Computed values

| formula | space group | system | functional | remark | result | observed |
|---|---|---|---|---|---|---|
| Li2TlAsI6 | R-3 | +1% uniaxial strain along [0001] | DD-r2SCANH | - | calculated minimum vertical band gap 3.079 eV | - |
| zircon-type lutetium orthovanadate | I4_1/amd, no. 141 | - | HSE06 | - | calculated minimum vertical band gap 4.445 eV | band gap = 3.8 eV (single crystal) |
| BaCdCu2P2 | P-3m1 | on the lattice of BaMgCu2P2 | HSE06 | doubtful | calculated minimum vertical band gap 0.951 eV | - |
| Cs2CN2 | C2/m, no. 12 | - | r2SCAN0 | - | calculated minimum vertical band gap 4.942 eV | - |
| pyrite platinum pernitride | - | - | PBEsol | - | calculated minimum vertical band gap 1.840 eV | - |
| tetragonal perovskite lead titanate | - | - | PBEsol | - | calculated minimum vertical band gap 2.208 eV | - |
| barium oxide | F-43m, no. 216 | - | HSE06 | - | calculated minimum vertical band gap 4.873 eV | BaO (NaCl type, Fm-3m): smallest direct gap = 3.98 eV (single crystal, 2 K, direct gap at X point) |
| changchengite (BiIrS) | - | - | HSE06 | - | calculated minimum vertical band gap 1.792 eV | - |
| Sn4PbSeTe4 | I4mm, no. 107 | biaxial ε_∥ = +1%, (100) plane | r2SCANh | - | calculated minimum vertical band gap 0.654 eV | - |
| Sc2SSe2 | Immm, no. 71 | under 1 GPa pressure | HSE12 | - | calculated minimum vertical band gap 2.151 eV | - |
| Pt2SnS4Se2 | P3m1, no. 156 | +1.5% strain applied along the [1-100] axis | optB88-vdW | - | calculated minimum vertical band gap 0.893 eV | - |
| Sn2Cd2MgTe5 | I-4m2, no. 119 | - | HSE06 | - | calculated minimum vertical band gap 1.203 eV | - |
| Ca2PF | Pmmn, no. 59 | biaxial ε_∥ = +2%, (001) plane | evGW0@r2SCAN | - | calculated minimum vertical band gap 2.778 eV | - |
| BaSnS2 | P21/m | - | HSE06 | - | calculated minimum vertical band gap 1.298 eV | BaSnS2 (monoclinic, P21/c): band gap = 2.4 eV |
| SnHf2S3Se3 | P3m1, no. 156 | +3% equibiaxial strain in (0001), other strain components zero | BEEF-vdW | - | calculated minimum vertical band gap 0.708 eV | - |
| ordered Mg0.25Cd0.75O | P-4m2, no. 115 | - | WC | - | calculated minimum vertical band gap 0.163 eV | - |
| AuPS2 | Cm, no. 8 | uniaxial ε_[001] = +2.4%, ε_⊥ = 0 | PBEsol+D3(BJ) | doubtful: the k-points may have missed a band edge, or a crossing of bands | calculated minimum vertical band gap 0.551 eV | - |
| Li3H2F | P-3m1, no. 164 | - | HSE06 | - | calculated minimum vertical band gap 5.465 eV | - |
| orthorhombic cadmium stannate | - | biaxial ε_∥ = +2.4%, (100) plane | HSE06 | - | calculated minimum vertical band gap 1.980 eV; E_strained − E_unstrained 10.35 meV per atom; average of the two in-plane principal stresses (tension taken as positive) 5.239 GPa | - |
| Al3In4P6As | Cm, no. 8 | - | HISS+SOC | - | calculated minimum vertical band gap 2.612 eV | - |
| HgAu2SiSSe3 | Cm, no. 8 | - | HSE06 | - | calculated minimum vertical band gap 1.613 eV | - |
| Sn3Cd2O8 | C2/m, no. 12 | under 3 GPa pressure | HSE06 | - | calculated minimum vertical band gap 3.061 eV | - |
| Cu3AsS4 | I-42m | +2% uniaxial strain along [100] | HSE03 | doubtful | calculated minimum vertical band gap 0.986 eV | unstrained Cu3AsS4 (I-42m): band gap = 1.2 eV |
| ZnPb3STe2Se | Pm, no. 6 | - | GLLB-SC | - | calculated minimum vertical band gap 1.586 eV | - |
| stannite-type CZTS | - | +2.25% strain applied along the [100] axis | r2SCANh | - | calculated minimum vertical band gap 1.010 eV; E_strained − E_unstrained 1.672 meV per atom; tension-positive uniaxial stress 1.231 GPa | - |
| α-copper indium diselenide | - | -0.8% strain applied along the [110] axis | HSE06 | - | calculated minimum vertical band gap 0.748 eV | unstrained CuInSe2 (chalcopyrite, I-42d): band gap = 1.01 eV (300 K) |
| cadmium thioaluminate | P-42m, no. 111 | constrained to the MgAl2S4 lattice | HSE06 | - | calculated minimum vertical band gap 3.781 eV | unstrained CdAl2S4 (tetragonal, I-4): band gap = 4.2 eV (approximate) |
| Mg3STe2 | Imm2, no. 44 | - | HSE06 | - | calculated minimum vertical band gap 2.944 eV | - |
| Ga3AlAs2Sb2 | Pmm2 | - | TM | - | calculated minimum vertical band gap 0.357 eV | - |
| AgBa2As | R-3m, no. 166 | - | LDA (VWN) | - | calculated minimum vertical band gap 0.702 eV | - |
| tetragonal silicon disulfide | I-42d, no. 122 | biaxial ε_∥ = +0.8%, (110) plane | HSE06 | - | calculated minimum vertical band gap 4.392 eV | - |
| AlGa2NP2 | I-4m2, no. 119 | biaxial ε_∥ = -3.6%, (001) plane | LDA (VWN) | - | calculated minimum vertical band gap 0.282 eV | - |